Calculated properties

formula, symmetry, system, functional, remark, result, expt.
monoclinic AsGaInP, Pm, -, r2SCAN, -, transverse speed of sound in a polycrystal 2.810 km/s; elastic Debye temperature 321.9 K, -
WMoSe4, P-6m2, "Cl substituting for Se (next to 3 Mo), under -1.6% of biaxial strain in the (0001) plane, 1 in 16", PBE+D3(BJ), -, substitution energy 0.70 eV, -
W2S3Se, P3m1, "V substituting for W (next to 6 S), under +1% of biaxial strain in the (0001) plane, 1 in 8", LDA, doubtful: it includes the strain energy of another functional's geometry, substitution energy -0.38 eV, -
Ga3SeTe2, -, "neutral Ga vacancy defect (VGa) (site 6 of 6) in a sheet, 36-atom cell", PBEsol, -, height between the outermost atoms 5.390 Å; mean outward shift of the defect site's first shell of neighbours -0.184 Å; largest shift of a host atom 0.597 Å, -
Zr2SSe2Te, P3m1, "P substituting for Se (site 4 of 4), 1 in 12", PBE+D3(BJ), doubtful, density of states within about 0.4 eV of the Fermi level 0.486 states/eV per atom, -
dhcp Al, -, "(0001) facet, 11.7 Å film", EAM (force field), -, surface energy 0.85 J/m2, Al (Fm-3m): mean surface energy = 1.14 J/m² (in ultra high vacuum or helium)
Bi, -, "(11-20) surface slab, about 14 Å thick, with Sn for the outermost Bi", HSEsol, -, theoretical band gap 0.00 eV, -
6H-CdI2, P3m1, -, PBE, -, theoretical band gap 2.22 eV, CdI2 (phase not stated): band gap = 3.1 eV (bulk)
cubic AgAl2Pd, Fm-3m, "neutral Al vacancy defect (VAl), 32-atom cell, from the pure elements", r2SCAN, doubtful, formation energy 0.58 eV, -
CoNiCu2, Cm, "Pt substituting for Ni (next to 4 Co, 6 Cu and 2 Ni), 25% Pt", PBE, -, density of states within about 0.4 eV of the Fermi level 0.995 states/eV per atom; spin polarisation near the Fermi level -60.27 %; net spin moment of the cell 8.034 μB; largest spin moment on one atom 1.733 μB, -
monoclinic AsGa5N3P, Cm, -, PET-MAD-S 1.6 (machine-learned potential), -, shear modulus (Hill average) 68.39 GPa; Young's modulus (Hill average) 172.8 GPa; highest zone-centre vibration of the computed cell 597.8 cm⁻¹; energy of mixing from Ga5P4As and Ga5N4As in the Cm structure 101.2 meV/atom; Poisson's ratio (Hill average) 0.264; Vickers hardness (empirical estimate) 10.33 GPa, -
CdI2-type PtSe2, -, "atomically thin sheet, 1 layer", vdW-DF-cx, -, ionization energy 5.76 eV, -
monoclinic GeNiPtSi, P21, "(100) facet, 4.9 Å film", r2SCAN, -, work function 4.76 eV, -
rutile IrO2, -, -, optB88-vdW, -, density of states within about 0.4 eV of the Fermi level 0.488 states/eV per atom, -
orthorhombic CrNbP, Pnma, "Mn on the Cr site (MnCr), 1 in 8", PBE, -, substitution energy -0.40 eV, -
rutile O2Ti, P42/mnm, "(100) facet, 6.9 Å film", HSEsol, -, ionization energy 8.95 eV, "O2Ti (P42/mnm): ionisation energy = 7.36 eV (single crystal, (001) face, photoelectron spectroscopy)"
rhombohedral OTl2, R-3m, "atomically thin sheet, 4 layers", PBE+D4, -, electron affinity 3.81 eV, -
monoclinic GeIrNi3Si3, Pm, "Sb on the Si site (SbSi) (next to 2 Ge, 1 Ir and 5 Ni), 8.33% Sb", r2SCAN+rVV10, -, density of states within about 0.4 eV of the Fermi level 0.278 states/eV per atom, -
Pb4TeSe3, R3m, -, PBEsol0, -, theoretical band gap 1.65 eV, -
trigonal GaGe2SbTe5, P3m1, "As on the Te site (AsTe) (next to 3 Ga), 20% As", LDA, -, density of states within about 0.4 eV of the Fermi level 0.376 states/eV per atom, -
rutile GeO2, P42/mnm, "(100) surface, 11.1 Å film", HSE06@PBE, -, electron affinity 5.94 eV, -
CdCl2-type CdBr2, R-3m, -, PBE+D3(BJ), -, lattice constant a 3.998 Å; lattice constant c 18.92 Å, a = 3.95 Å
H2CdO2, -, "neutral O vacancy in a sheet, 35-atom cell", TPSS, doubtful, ionization energy 4.25 eV, -
rhombohedral B6P, R-3m, "(0001) facet, 7.9 Å film", HSE06, -, ionization energy 6.07 eV, -